Calculated properties

Formula	Symmetry	Case	Method	Remark	Result	measured
manganese sulfide (MnS)	No. 166	uniaxial strain ε = +1.6% along [0001]	PBE	-	largest spin moment on one atom 4.046 μB; energy relative to the unstrained cell 1.110 meV/atom; uniaxial stress, positive in tension 1.529 GPa	unstrained MnS (Fm-3m): ordered moment = 4.54 μB (powder, for Mn, 4.2 K, neutron diffraction)
ErSi2	P6/mmm	-2% biaxial strain in the (0001) plane	PBEsol	-	largest spin moment on one atom 2.395 μB; mean in-plane stress, positive in tension -4.717 GPa	-
cobalt gallate (CoGa2O4)	No. 227	lattice parameters set to MnGa2O4 values	PBEsol	doubtful	largest spin moment on one atom 2.521 μB	-
double perovskite Ba2CaIrO6	-	uniaxial strain ε = +2.4% along [001]	r²SCAN	not the ground state	largest spin moment on one atom 0.000 μB	-
manganese selenide (MnSe)	No. 194	-	PBEsol	-	largest spin moment on one atom 3.744 μB	-
Ca1 Ni1 O8 V3	No. 166	-	r²SCAN	-	largest spin moment on one atom 1.630 μB	-
Ba1 Mn1 Sb2	No. 139	-	r²SCAN+rVV10	-	largest spin moment on one atom 4.170 μB	ordered moment = 3.95 μB (for Mn, at 4 K, by neutron diffraction, on a single crystal)
KNaFeF4	I4mm	+2% uniaxial strain along [001], other dimensions held	PBEsol	-	largest spin moment on one atom 3.250 μB; energy relative to the unstrained cell 1.507 meV/atom; uniaxial stress, positive in tension 1.565 GPa	-
Lu4GdPd2In4	Pbam	-	PBE+U	-	largest spin moment on one atom 7.050 μB	-
La3 Mn1 O6	No. 36	-	r²SCAN	-	largest spin moment on one atom 3.600 μB	-
Lu2Cr2O7	I41/amd	-	PBE+U	-	largest spin moment on one atom 2.090 μB	-
Cr3 O6 Ti1	No. 146	-	HSEsol	-	largest spin moment on one atom 2.377 μB	-